Simulation summary

Formula & Space group & Case & Theory & Result & measured \\
\hline
Cd2V2O7 & C2/m, no. 12 & - & r²SCAN+U & net moment 0.00 μB/atom & - \\
cubic Laves phase LaPt2 & - & - & PBE & volume 20.3 Å³/atom & volume 19.43 Å³/atom (diffraction) \\
Mg2FeMoO6 & R3, no. 146 & - & r²SCAN+U & density 4.62 g/cm³; energy above competing phases 88 meV/atom & - \\
Mg2MnAs2 & Ibam, no. 72 & - & r²SCAN & largest atomic moment 3.64 μB; magnetisation 0.00 T; lead of parallel spins over the best other order -426 meV per magnetic atom & - \\
TaFe3Sb2 & P-4m2 & - & r²SCAN & density 9.46 g/cm³; cohesive energy 4.45 eV/atom; states at Fermi level 0.521 per eV per atom & - \\
CoCrF6 & P21/c, no. 14 & - & r²SCAN+U fit to orders & magnon bandwidth by the fit to orders 55 meV; Curie-Weiss temperature by the fit to orders -345 K; magnon speed by the fit to orders 10.4 km/s; mean-field Néel temperature by the fit to orders 371 K & - \\
GdIr2B2 & Fddd, no. 70 & - & PBE & calculated band gap 0.00 eV & - \\
ordered CsI0.75Cl0.25 & P4/mmm, no. 123 & - & r²SCAN+rVV10 & energy above competing phases 22 meV/atom & - \\
Cs3CrO4F & I4/mcm, no. 140 & - & r²SCAN & energy to give off O2 5.88 eV per molecule; mass that the first step gives off as O2 2.5 % & - \\
C2SCl4 & C2, no. 5 & - & r²SCAN+rVV10 & energy of formation -0.05 eV/atom & - \\
ZnCo4Fe3O8 & R-3m, no. 166 & - & r²SCAN & net moment 0.25 μB/atom & - \\
SrSb & P63/mmc, no. 194 & - & r²SCAN & net moment 0.00 μB/atom & - \\
LiFe2O3 & P-1, no. 2 & - & HSE06 & largest atomic moment 3.75 μB; magnetisation 0.00 T & - \\
LiCu2Ga & P63/mmc & - & r²SCAN & volume 13.1 Å³/atom & - \\
IrBeB & P63mc & - & r²SCAN & net moment 0.00 μB/atom & - \\
(Br2)(Cl2)(ICl3) & P1, no. 1 & - & HSE06+D3 & volume 31.4 Å³/atom & - \\
Bi2CoFeO6 & P4mm & - & r²SCAN+U & largest atomic moment 3.72 μB; magnetisation 0.09 T; lead of parallel spins over the best other order -143 meV per magnetic atom & - \\
PbICl & P-62m, no. 189 & - & r²SCAN+rVV10 & bulk modulus 37 GPa & - \\
Ba2SnTeS2 & Cm & - & HSE06 & calculated least direct gap 1.01 eV & - \\
CuInCl4 & P-42c, no. 112 & - & r²SCAN & calculated band gap 1.49 eV & - \\
MnHf3N3 & P4/mmm & - & r²SCAN & largest atomic moment 2.13 μB; magnetisation 0.26 T; size of the spin polarisation at Fermi level 24 %; lead of parallel spins over the best other order 60 meV per magnetic atom & - \\
Zn3Ni4O8 & R-3m, no. 166 & - & r²SCAN+U & largest atomic moment 1.69 μB; magnetisation 0.00 T; lead of parallel spins over the best other order -7.7 meV per magnetic atom & - \\
Ag2MnSnTe4 & I-42m, no. 121 & - & r²SCAN & volume 33.0 Å³/atom & - \\
Mn2CrI6 & C2/m & - & r²SCAN+rVV10 & volume 33.3 Å³/atom & - \\
LaWO3N & Cc & - & r²SCAN+rVV10 & energy of formation -2.59 eV/atom & - \\
Li3La3Tl2In & P-62m, no. 189 & - & r²SCAN & calculated band gap 0.00 eV & - \\
CsCl-type CuBe & - & wavelength: 633, thickness: 10 & r²SCAN+rVV10, for the best-conducting or the mean polarisation & energy of the lowest plasmon for the best-conducting or the mean polarisation 3.26 eV & - \\
AgInOCl2 & Pmmn, no. 59 & - & r²SCAN+rVV10 & energy of formation -1.27 eV/atom & - \\
Rb2HgPdCl6 & I4/m, no. 87 & - & HSE06 & calculated least direct gap 2.68 eV & - \\
La3MnP3Se & R3m, no. 160 & - & HSE06 & calculated least direct gap 0.86 eV & - \\
ordered BaTa2Se2.5S1.5 & Cm, no. 8 & - & r²SCAN+rVV10 & net moment 0.00 μB/atom & - \\
BaMgOTe & P63mc, no. 186 & - & HSEsol & net moment 0.00 μB/atom & - \\